rVV10 run on rhombohedral CrSiTe₃ (R-3, no. 148), under uniaxial strain of +1.6% in the [1-100] direction finished: net spin moment = 0.60 μ_B/atom [lab value: unstrained CrSiTe3 (R-3): saturation moment per atom = 0.572 μB (single crystal, 2 K, SQUID magnetometry)]
r2SCAN+SOC run on orthorhombic Nd₂PtCu intermetallic (Amm2, no. 38) finished: net spin moment = 1.82 μ_B/atom
LDA run on rhombohedral Cu₂MoBr₆ (copper molybdenum bromide) (R-3, no. 148) finished: net spin moment = 0.22 μ_B/atom
LDA (VWN) run on hexagonal TiAs (titanium arsenide) (P-6m2, no. 187) finished: net spin moment = 0.28 μ_B/atom